Calculated properties

FeO(OH) (space group Pm) by r2SCAN+rVV10 -> maximum local moment m$_{max}$ 3.62 μB, J$_s$ 0.00 T, ferromagnetic stabilization energy relative to the lowest competing magnetic order -349 meV per magnetic atom [lab value: FeO(OH) (Pnma): ordered moment 4.45 μB (for Fe, at 15 K, by neutron diffraction, on a powder); FeO(OH) (goethite, Pnma): saturation magnetisation 0.0025 T (weak moment from uncompensated spins at vacancies)]
AlPO$_4$ (space group C2) by r2SCAN -> ΔE$_f$ -2.8 eV per atom [lab value: AlPO4 (phase not stated): formation enthalpy -1733.8 kJ/mol (single crystal, 298 K)]
InReO$_4$F$_2$ (space group P1) by r2SCAN+rVV10 -> density 6.39 g/cc, E$_{hull}$ (compound itself excluded from the hull) 18 meV/atom, cohesive energy (E$_{coh}$) 5.04 eV per atom
CrF$_3$ (space group I4$_1$32) by r2SCAN+U+rVV10 -> magnetic moment 0.8 μB/atom